Simulation summary

According to WC, Cd4Si3GeN8 (space group P1) has a calculated minimum direct band gap of 1.876 eV.
According to DFT-PBEsol, TlInPt (space group F-43m) (at the lattice parameters of PtInAl) has an avg. NN distance rNN of 2.666 Å and an average Tl-site bond length (4 nearest neighbors) of 2.666 Å.
At the DFT-PBEsol level, TiNbSnSrO6 (space group F-43m) (at 7.5 GPa) shows an average DOS within approximately ±0.2 eV of the Fermi level of 0.251 states/eV per atom.
According to DFT-PBE, Ba2BiTaO6 (space group R-3) (-3% biaxial strain in the (0001) plane, other dimensions held) has a direction-averaged hole mass mh (harmonic mean) of 0.392 mₑ and a mean biaxial stress (tension positive) of -10.51 GPa.
According to DFT (LDA), Ni2Fe2N (space group Cmmm) has an average DOS within approximately ±0.2 eV of the Fermi level of 1.076 states/eV per atom, a spin polarization near EF of -50.31 % and a largest local magnetic moment (spin contribution) of 1.910 μ_B.
At the DFT-PBEsol level, Al2CuAg (space group P-6m2) ((0001)-plane biaxial strain: -1.5%, cell clamped out of plane) shows a lowest optical-branch frequency at the BZ center (negative for an imaginary mode) of 75.70 cm⁻¹.
According to DFT-PBEsol, ZrSnBa2O6 (space group P4/mmm) (remark: without LO-TO splitting) has a maximum zone-center phonon frequency (no LO-TO splitting) of 713 cm⁻¹.
Experiment gives unstrained PdCo (phase not stated) an ordered moment of 2 μB (for Co, neutron diffraction). At the DFT-PBEsol level, PdCo (space group R-3m) ((10-10) biaxial strain, ε = -1.5%) shows an average DOS within approximately ±0.2 eV of the Fermi level of 1.086 states/eV per atom, a mean carrier speed at the Fermi energy of 3.567 10⁵ m/s, a spin polarization near EF of -74.55 %, a largest local magnetic moment (spin contribution) of 1.968 μ_B, a ΔE vs. the undeformed cell of 6.881 meV atom⁻¹ and a mean biaxial stress (tension positive) of -5.872 GPa.
At the DFT-PBE level, ordered Hf0.5Ti0.5N (space group Pmmn) ((001)-plane biaxial strain: -3%, cell clamped out of plane) shows a lowest optical-branch frequency at the BZ center (negative for an imaginary mode) of 133.2 cm⁻¹.
According to SevenNet-0 (machine-learned potential), Ni2Pt3Mn3 (space group P4mm) (remark: not the ground state) has an average volume per atom of 13.5 Å³/atom.
At the DFT-PBE level, RuCoSi4 (space group R-3m) shows an average DOS within approximately ±0.2 eV of the Fermi level of 0.359 states/eV per atom.
At the DFT-PBE level, Ru9NbTaTi (space group P4mm) shows a D_calc of 11.66 g/cm^3, an avg. NN distance rNN of 2.730 Å, a lattice parameter along the a axis of 3.886 Å, a lattice constant c of 11.61 Å and an average Ru-site bond length (12 nearest neighbors) of 2.744 Å.
At the r2SCAN+D3(BJ)-ATM level, SnSSe (space group P2/m) (+3% uniaxial deformation along [001]) shows a ΔE vs. the undeformed cell of 7.254 meV atom⁻¹ and a longitudinal stress in uniaxial tension (+) or compression (−) of 3.064 GPa.
At the DFT (LDA) level, ordered Ta0.5Nb0.5P (space group Pmm2) ((001) biaxial strain, ε = -1%) (remark: doubtful) shows an average DOS within approximately ±0.2 eV of the Fermi level of 0.111 states/eV per atom.
In the lab, unstrained Sn (α (gray tin, diamond cubic), Fd-3m) shows a density of 5.77 g/cm³. According to DFT-PBEsol, alpha-tin ((001) biaxial strain, ε = -0.5%) has a D_calc of 5.710 g/cm^3, an avg. NN distance rNN of 2.820 Å, a smallest first-neighbour distance of tin of 2.820 Å, a d_max from Sn to its first coordination shell of 2.820 Å and a strain perpendicular to the (001) plane of 0.523 %.
According to DFT-r2SCAN, Ti2ZrN3 (space group Immm) ((001) biaxial strain, ε = +0.5%) has a lattice parameter along the a axis of 3.103 Å, a unit-cell parameter b of 4.405 Å, a lattice constant c of 9.245 Å, a D_calc of 6.018 g/cm^3, an avg. NN distance rNN of 2.143 Å and a smallest first-neighbour distance of zirconium of 2.202 Å.
According to PBE+D3(BJ), alpha-tin monoxide ((001) biaxial strain, ε = +1%) has a lowest optical-branch frequency at the BZ center (negative for an imaginary mode) of 109.2 cm⁻¹.
Measurements on unstrained ThGeO4 (I41/amd) find a volume of 14.24 Å³/atom (diffraction). At the DFT-PBEsol level, scheelite thorium germanate ((001) biaxial strain, ε = +0.75%) shows an average volume per atom of 12.7 Å³/atom.
According to GFN1-xTB (tight binding), ordered Ge0.2Si0.8C (space group I-4) has a lowest optical-branch frequency at the BZ center (negative for an imaginary mode) of 237.7 cm⁻¹.
According to optB88-vdW, NaAsTe2 (space group P4/mbm) has an average DOS within approximately ±0.2 eV of the Fermi level of 0.766 states/eV per atom.
According to WC, TaSi3C4 (space group P3m1) (-1.5% uniaxial strain along [11-20]) has an average DOS within approximately ±0.4 eV of the Fermi level of 0.158 states/eV per atom.
At the DFT-PBEsol level, CaLaAuSi3 (space group Amm2) (on the lattice of BaLaAuSi3) shows a calculated E_gap of 0.00 eV.
At the DFT-PBEsol level, LiInO (space group P-42m) (remark: without LO-TO splitting) shows a maximum zone-center phonon frequency (no LO-TO splitting) of 671 cm⁻¹.
According to DFT-r2SCAN, ZnCo2Cs2O4 (space group C2/c) has a net spin moment of 0.00 μB/atom.
Measurements on NaF (Fm-3m) find a highest zone-centre phonon of 250.5 cm⁻¹. At the DFT-PBE level, villiaumite (sodium fluoride) (remark: without LO-TO splitting) shows a maximum zone-center phonon frequency (no LO-TO splitting) of 237 cm⁻¹.
According to PBE+D3(BJ), Mo2W2Se7Te (space group Pm) ((001) biaxial strain, ε = -1%) has a ΔE vs. the undeformed cell of 2.914 meV atom⁻¹ and a mean biaxial stress (tension positive) of -2.230 GPa.
According to PET-OMat-S (machine-learned potential), ordered Ta0.4Nb0.6N (space group P-6m2) ((0001) biaxial strain, ε = -1.5%) (remark: without LO-TO splitting) has a maximum zone-center phonon frequency (no LO-TO splitting) of 659 cm⁻¹.
At the optB88-vdW level, La3Ge2N3O4 (space group Immm) (remark: doubtful: it includes the strain energy of another functional's geometry) shows a formation enthalpy of -2.04 eV atom⁻¹.
According to EAM (force field), Pt3CoFe4 (space group I4/mmm) has an average volume per atom of 12.4 Å³/atom.
According to SevenNet-0 (machine-learned potential), Ta3HfO8 (space group P4/mmm) has a GH of 74.62 GPa and an isotropic Young's modulus in the Voigt–Reuss–Hill (VRH) scheme of 203.7 GPa.
At the MACE-MPA-0 (machine-learned potential) level, ZrHfGe2O8 (space group Amm2) shows an average volume per atom of 10.9 Å³/atom.
According to PET-OMat-S (machine-learned potential), AlTa (space group P-6m2) has a lowest optical-branch frequency at the BZ center (negative for an imaginary mode) of 211.0 cm⁻¹.